First-principles data

With r2SCAN+rVV10, we obtain for Cs1 N1 O3 Si2 in P6₃22, no. 182 a net magnetization of 0.00 μB per atom.
Calculations on Cl4 P1 in Cm, no. 8 with r2SCAN+D4 yield a net magnetization of 0.00 μB per atom.
With r2SCAN meta-GGA, we obtain for CsRbO in Imma a V/N of 33.3 Å³/atom.
With r2SCAN+rVV10, we obtain for Al1 Cs2 Gd1 Te4 in I-42m, no. 121 a V/N of 39.1 Å³/atom.
With r2SCAN+U, we obtain for Mn4 O9 Ra3 in P-6m2, no. 187 a V/N of 14.0 Å³/atom.
Calculations on F4 Sr1 Th1 in I4/mcm, no. 140 with r2SCAN meta-GGA yield a heat of formation of -3.75 eV/atom.
With r2SCAN meta-GGA, we obtain for B1 Fe1 Mn2 V1 in Cmcm, no. 63 a heat of formation of -0.32 eV/atom.
Calculations on Se1 Te3 W2 in R3m, no. 160 with HSE06 hybrid DFT yield a computed bandgap energy of 1.32 eV.
Calculations on Cs2Tl5SbF10 in P4mm with r2SCAN+rVV10 yield a volumetric mass density of 6.74 g/cm³, an energy above the convex hull of competing phases of 59 meV per atom and a cohesive energy of 3.66 eV/atom.
Calculations on B3 Co2 Mn1 in Cmcm, no. 63 with r2SCAN meta-GGA yield a volumetric mass density of 7.16 g/cm³, an energy above the convex hull of competing phases of 57 meV per atom, a cohesive energy of 5.50 eV/atom and a DOS at EF of 0.39 per eV per atom.
Calculations on In1 La2 Sn2 in P4/mbm, no. 127 with DFT (PBE) yield a heat of formation of -0.69 eV/atom.
With r2SCAN+U, we obtain for F6 Fe1 Pd1 in C2/c, no. 15 a volumetric mass density of 3.16 g/cm³ and an energy above the convex hull of competing phases of 63 meV per atom.
Calculations on In1 Na1 Te2 in I4/mcm, no. 140 with r2SCAN meta-GGA yield an optical dielectric constant calculated with r2SCAN of 7.87.
With r2SCAN fit to orders, Monte Carlo, we obtain for F5 Mn2 Na1 in P-1, no. 2 (transition: Curie) a Curie point from a fit to magnetic orderings of 67 K.
With HSE06 hybrid DFT, we obtain for As2 Ge1 Te4 in R-3m, no. 166 a computed bandgap energy of 0.45 eV.
Calculations on Al1 Ge2 H1 O6 in Pnma, no. 62 (gap: G0W0, wavelength: 589, thickness: 500) with an independent-particle absorption spectrum (r2SCAN, shifted to G0W0's gap) yield a computed energy of the absorption threshold above the fundamental gap of 0.60 eV, a real part of the complex refractive index at 589 nm of 1.80 and a refractive-index anisotropy at 589 nm of 0.048.
Experiment gives AgSbS2 (phase not stated) a band gap of 1.72 eV. Calculations on AgSbS₂ (silver antimony disulfide) in P2/c, no. 13 with HSE06 hybrid DFT yield a computed bandgap energy of 0.99 eV.
With HSE06 hybrid DFT, we obtain for Ba₂YRuO₆ (barium yttrium ruthenium oxide) in Fm-3m, no. 225 a net magnetization of 0.00 μB per atom.
With r2SCAN meta-GGA, we obtain for Ag2 As1 Cs1 in P4/nmm, no. 129 a computed bandgap energy of 1.09 eV.
With r2SCAN+rVV10, we obtain for NOI (nitrosyl iodide) in C2/m, no. 12 a heat of formation of 0.17 eV/atom.
Calculations on Co2 Na1 Te2 in I4/mmm, no. 139 with r2SCAN meta-GGA (remark: the magnetic order is undecided) yield a largest local moment of 1.99 μ_B, a magnetization of 0.00 T, an absolute value of the spin polarization at EF of 0.0 % and a magnetic energy difference ΔE = E_other − EFM (lowest-energy other order) of -3 meV per magnetic atom.
In the lab, Fe2 Na1 O3 (P-3m1) shows a volume of 10.42 Å³/atom (diffraction). Calculations on Fe2 Na1 O3 in C2/m, no. 12 with r2SCAN+U yield a V/N of 10.4 Å³/atom.
With r2SCAN meta-GGA, we obtain for Cs2 Cu1 F6 Tl1 in C2/m, no. 12 a volumetric mass density of 5.78 g/cm³, an energy above the convex hull of competing phases of 34 meV per atom and a cohesive energy of 3.63 eV/atom.
With r2SCAN meta-GGA, we obtain for KCuZnF6 in R-3 a heat of formation of -2.31 eV/atom.
Calculations on La2Lu2Hf3O12 in P-1 with DFT (PBE) yield a heat of formation of -3.47 eV/atom.
With r2SCAN+U, we obtain for FeVO₄ (iron orthovanadate) in C222₁, no. 20 a current spin polarization along the optimal direction of 0.0 %, a maximum altermagnetic spin splitting of 0.00 eV, an average altermagnetic (AM) splitting of opposite-spin bands of 0.000 eV and an E(lowest non-altermagnetic order) − E(lowest altermagnetic order) of -2.5 meV per magnetic atom.
Calculations on Li3SbO4 in P2/c (element: Li, temperature: 600, vacancies: 2) with PET-MAD, by classical dynamics yield a log₁₀ Dtr of Li (or upper bound) at 600 K for a vacancy fraction of 2% on its sublattice (universal-potential MD) of -7.60 cm²/s, a log₁₀ Li-ion conductivity (or upper bound) at 600 K with 2% Li vacancies from MD with a universal interatomic potential of -2.27 S/cm and an activation energy of lithium self-diffusion with 2% vacancies on the lithium sublattice from molecular dynamics with a universal machine-learning interatomic potential of 0.35 eV.
Calculations on Nb4 O5 in I-4m2, no. 119 with r2SCAN meta-GGA yield a net magnetization of 0.00 μB per atom.
With r2SCAN meta-GGA, we obtain for Cu1 F4 Li2 in C2/c, no. 15 a volumetric mass density of 3.53 g/cm³, an energy above the convex hull of competing phases of 6 meV per atom and a cohesive energy of 4.10 eV/atom.
With HSE06 hybrid DFT, we obtain for O6 Te1 W1 in R-3, no. 148 a computed smallest direct band-gap energy Eg,dir of 3.93 eV.
With r2SCAN meta-GGA, we obtain for Li5OsO6 in C2/m a volumetric mass density of 5.21 g/cm³, an energy above the convex hull of competing phases of -84 meV per atom and a cohesive energy of 4.61 eV/atom.
With r2SCAN meta-GGA, we obtain for B6 N4 O4 Sr1 in C2, no. 5 a shear modulus μ of 49 GPa and an elastic modulus (E) of 125 GPa.